Computed values

According to PBE0, Mg2Zn3S2Se3 in R3m has a volume per atom of 23.0 A^3/atom.
At the r2SCAN+rVV10 level, CdIn$_{4}$P$_{4}$Se in R3m, No. 160 shows a volume per atom of 26.0 A^3/atom.
According to AM05, AgAuTlBiCl$_{6}$ in R3, No. 146 has a volume per atom of 29.4 A^3/atom.
According to DFT-PBEsol, LaScCuSi2 in I-4m2 has a volume per atom of 19.3 A^3/atom.
According to DFT-r2SCAN, Ca$_{2}$MgO$_{3}$ in Immm, No. 71 has a volume per atom of 12.4 A^3/atom.
According to EAM (force field), Ta7Mo in Cmmm (-1.6% biaxial strain in the (010) plane) has a volume per atom of 17.4 A^3/atom.
According to DFT-PBEsol, TlPF$_{6}$ in R$\bar{3}$m, No. 166 ((0001)-plane biaxial strain: -0.8%) (remark: doubtful: two programs disagree under PBEsol) has a volume per atom of 14.9 A^3/atom. As measured, unstrained TlPF6 (Pa-3) has a volume of 15.64 Å³/atom (diffraction).
At the DFT-r2SCAN level, SnGe in R$\bar{3}$m, No. 166 shows a volume per atom of 29.1 A^3/atom.